First-principles data

With r2SCAN+D3(BJ), we obtain for CTe2 (space group No. 60) (+1.6% biaxial strain in the (001) plane) a V/N of 35.7 Å³ per atom.
Calculations on In7Te10 (space group R32) (+0.75% biaxial strain in the (0001) plane) with DFT (r2SCAN) yield a V/N of 38.5 Å³ per atom. Measurements on unstrained In7Te10 (R32) find a volume of 35.52 Å³/atom (diffraction).
With hybrid DFT (HSE06), we obtain for LT-PtTiGe (+1.5% uniaxial strain along [110]) a V/N of 17.5 Å³ per atom.
With MACE-MPA-0+D3(BJ) (machine-learned potential), we obtain for the Fe-Ga compound FeGa3 (space group No. 136) a V/N of 15.2 Å³ per atom. In experiments on it, the volume is 16.12 Å³/atom (diffraction).
Calculations on Mn8V3CrIr4 (space group Pm-3m) with PET-OMat-S (machine-learned potential) yield a V/N of 13.4 Å³ per atom.
Calculations on the Yb-Pt compound YbPt5 (space group No. 191) (+1.6% uniaxial strain along [0001]) with DFT (PBEsol) yield a V/N of 17.7 Å³ per atom.
Calculations on the Mg-Ni-Pd-Ga compound Mg3Ni2PdGa3 (space group No. 174) (+1% uniaxial strain along [11-20]) with DFT (r2SCAN) yield a V/N of 15.0 Å³ per atom.
With DFT (PBEsol), we obtain for NbPbAs (niobium lead arsenide) (space group No. 129) a V/N of 20.8 Å³ per atom.
Calculations on VPt4Si5 (vanadium platinum silicide) (space group No. 156) with DFT (PBEsol) yield a V/N of 15.9 Å³ per atom.
Calculations on the Co-Fe-Ni compound Co4Fe3Ni (space group No. 115) with hybrid DFT (HSE06) yield a V/N of 11.7 Å³ per atom.
With DFT (r2SCAN), we obtain for Li2RbCsSSe (space group No. 38) a V/N of 35.5 Å³ per atom.
With rVV10, we obtain for Si4H11NO2Te (space group No. 31) a V/N of 13.9 Å³ per atom.
Calculations on Ba2SrCl6 (barium strontium chloride) (space group No. 189) with r2SCAN+D3(BJ) yield a V/N of 27.4 Å³ per atom.
With hybrid DFT (HSE06), we obtain for Ga2Ni4ZrHf3Sb2 (space group No. 5) (+1.2% uniaxial strain along [001]) a V/N of 17.7 Å³ per atom.
With DFT (PBEsol), we obtain for LaZnPS (space group R-3m) a V/N of 22.3 Å³ per atom.
Calculations on the Ir-Co-Ni compound IrCo3Ni (space group No. 44) (-1% biaxial strain in the (010) plane) with PET-OMat-S (machine-learned potential) yield a V/N of 11.5 Å³ per atom.
Calculations on CH3SnNO (space group No. 62) with r2SCAN+D3(BJ) yield a V/N of 13.7 Å³ per atom.
With mBEEF, we obtain for the Ta-Sn compound TaSn (space group No. 216) a V/N of 30.2 Å³ per atom.
With DFT (r2SCAN), we obtain for Co2PdSi2 (space group P4/mbm) a V/N of 11.5 Å³ per atom.
With DFT (r2SCAN), we obtain for LaPtAs (lanthanum platinum arsenide) (space group No. 109) a V/N of 22.7 Å³ per atom.
Calculations on W3Mo3Pt2 (space group P-4m2) (-2.4% biaxial strain in the (001) plane) with DFT (r2SCAN) yield a V/N of 15.3 Å³ per atom.
Calculations on Cd4Sb2Se (space group No. 139) with PET-OMAD-S (machine-learned potential) yield a V/N of 28.7 Å³ per atom.
With HSEsol, we obtain for Co3Pd (space group Pmmn) a V/N of 12.5 Å³ per atom.
Calculations on C12H4P2Se2 (space group No. 2) with r2SCAN+rVV10 yield a V/N of 14.3 Å³ per atom.
With DFT (PBEsol), we obtain for Lu3Si7 (lutetium silicide) (space group No. 65) a V/N of 17.0 Å³ per atom.
Calculations on NpBr3 (neptunium bromide) (space group No. 176) with DFT (r2SCAN) yield a V/N of 30.4 Å³ per atom. Measurements on it find a volume of 29.73 Å³/atom (diffraction).
With r2SCAN+D3(BJ), we obtain for Sn3S2SeTe3 (space group R3) a V/N of 28.2 Å³ per atom.
With PET-MAD-S 1.6 (machine-learned potential), we obtain for TiTaNbHfC4 (space group No. 2) a V/N of 11.2 Å³ per atom.
With DFT (PBEsol), we obtain for YScGa2N4 (yttrium scandium gallium nitride) (space group No. 160) a V/N of 11.1 Å³ per atom.
With PET-MAD-S 1.6 (machine-learned potential), we obtain for In3Ga4P5As2 (space group No. 160) (+1.5% biaxial strain in the (0001) plane) a V/N of 23.8 Å³ per atom.
Calculations on C7H6Cl4N2O2 (space group Cc) with HSE06+D3 yield a V/N of 13.4 Å³ per atom. Experimentally, C7H6Cl4N2O2 (Cc) has a volume of 13.28 Å³/atom (295 K, diffraction).
With MACE-MPA-0+D3(BJ) (machine-learned potential), we obtain for C4H5F2NO2 (space group No. 14) (at 3 GPa) a V/N of 8.5 Å³ per atom. Experimentally, C4H5F2NO2 (P21/c) at ambient pressure has a volume of 9.49 Å³/atom (293 K, diffraction).